First-principles data

Q: What does GGA-PBE give for tetragonal Bi2ScAlO6 in #123?
A: The cell volume per atom is 12.2 Å³ per atom.

Task: estimate the WC result for orthorhombic HfWO4 in #31 (+2.4% biaxial strain in the (001) plane).
Answer: cell volume per atom 12.0 Å³ per atom

Task: estimate the GGA-PBE result for tetragonal CoIr in #99.
Answer: cell volume per atom 12.8 Å³ per atom

Task: estimate the GGA-PBEsol result for rhombohedral ordered Cd0.8Zn0.2O in #166 (+1.6% biaxial strain in the (0001) plane).
Answer: cell volume per atom 12.5 Å³ per atom

Q: What does rev-vdW-DF2 give for orthorhombic ordered W0.25Mo0.75Te2 in #44?
A: The cell volume per atom is 25.4 Å³ per atom.

Q: What does LDA give for orthorhombic HfWCN in #31?
A: The cell volume per atom is 10.8 Å³ per atom.

Task: estimate the SevenNet-l3i5 (machine-learned potential) result for hexagonal Sc2InPAs2 in #187.
Answer: cell volume per atom 26.4 Å³ per atom

Q: What does r²SCAN give for orthorhombic Hg3SSeTe in #44?
A: The cell volume per atom is 30.3 Å³ per atom.

In experiments on unstrained GaAs (F-43m), the volume is 22.59 Å³/atom (diffraction).
Q: What does GGA-PBE give for zinc blende gallium arsenide (+1.5% biaxial strain in the (110) plane)?
A: The cell volume per atom is 24.3 Å³ per atom.

Task: estimate the PET-OMat-S+D3(BJ) (machine-learned potential) result for Zn2SiGeP4 in Pc (+1.2% biaxial strain in the (010) plane).
Answer: cell volume per atom 19.5 Å³ per atom

Experimentally, unstrained PbTiO3 (P4mm) has a volume of 12.68 Å³/atom (298 K, diffraction).
Task: estimate the GGA-PBE result for rhombohedral lead titanate in #160 (+2% uniaxial strain along [0001]).
Answer: cell volume per atom 13.1 Å³ per atom

Q: What does PET-MAD-S 1.6 (machine-learned potential) give for hexagonal magnesium telluride in #186?
A: The cell volume per atom is 33.8 Å³ per atom.

In the lab, Ir (Fm-3m) shows a volume of 14.15 Å³/atom (diffraction).
Q: What does GGA-PBE give for face-centered cubic iridium?
A: The cell volume per atom is 14.4 Å³ per atom.

Q: What does LDA give for DyY in P-6m2 (+1.6% uniaxial strain along [0001])?
A: The cell volume per atom is 29.1 Å³ per atom.

Q: What does LDA give for tetragonal ordered Mg0.5Cd0.5Te in #123 (-0.5% uniaxial strain along [001])?
A: The cell volume per atom is 25.7 Å³ per atom.

Q: What does GGA-PBEsol give for Lu2Pd2Si in P4/mbm?
A: The cell volume per atom is 18.9 Å³ per atom.

Measurements on BaH2 (Pnma) find a volume of 18.54 Å³/atom (diffraction).
Task: estimate the r²SCAN result for orthorhombic barium hydride in #62.
Answer: cell volume per atom 18.4 Å³ per atom

Q: What does rev-vdW-DF2 give for rhombohedral PbSnCTe in #160?
A: The cell volume per atom is 25.0 Å³ per atom.

Experimentally, SrRuO3 (Pnma) has a volume of 12.08 Å³/atom (diffraction).
Task: estimate the GGA-PBEsol result for tetragonal SRO in #140.
Answer: cell volume per atom 11.9 Å³ per atom

Task: estimate the PBE+D3(BJ) result for orthorhombic Sb2SSeI2 in #31.
Answer: cell volume per atom 29.8 Å³ per atom

Q: What does GGA-PBEsol give for tetragonal Ca5OS4 in #139?
A: The cell volume per atom is 20.9 Å³ per atom.

Q: What does PET-OMAD-S+D3(BJ) (machine-learned potential) give for orthorhombic ordered In0.75Al0.25Sb in #25?
A: The cell volume per atom is 31.9 Å³ per atom.

Q: What does CHGNet 0.3.0 (machine-learned potential) give for tetragonal TeMoO6 in #127 (at 10 GPa)?
A: The cell volume per atom is 12.7 Å³ per atom.

Task: estimate the MACE-MPA-0 (machine-learned potential) result for monoclinic MnVO4 in #14 (+1.6% biaxial strain in the (010) plane).
Answer: cell volume per atom 10.8 Å³ per atom

Q: What does r2SCAN+D3(BJ)-ATM give for chalcopyrite copper gallium telluride (-0.8% biaxial strain in the (001) plane)?
A: The cell volume per atom is 26.7 Å³ per atom.

Q: What does PBE+D3(BJ) give for WSSe in Cm (+1.6% biaxial strain in the (100) plane)?
A: The cell volume per atom is 19.1 Å³ per atom.

Task: estimate the GGA-PBE result for orthorhombic HfWSiPd in #47.
Answer: cell volume per atom 16.1 Å³ per atom

In the lab, SnF2 (P212121) shows a volume of 18.11 Å³/atom (diffraction).
Q: What does rev-vdW-DF2 give for beta-SnF2 in P212121?
A: The cell volume per atom is 17.6 Å³ per atom.

Q: What does LAK give for trigonal In2BP2As in #156?
A: The cell volume per atom is 22.8 Å³ per atom.

Q: What does PET-MAD-S 1.6 (machine-learned potential) give for orthorhombic ordered Hf0.25Zr0.75Si in #25?
A: The cell volume per atom is 18.3 Å³ per atom.

Experiment gives unstrained PdS2 (Pbca) a volume of 18.99 Å³/atom (diffraction).
Q: What does PBE+D3(BJ) give for orthorhombic palladium disulfide in #61 (-0.8% biaxial strain in the (010) plane)?
A: The cell volume per atom is 18.0 Å³ per atom.

Q: What does GGA-PBE give for orthorhombic Hf2SnGeO8 in #71?
A: The cell volume per atom is 12.0 Å³ per atom.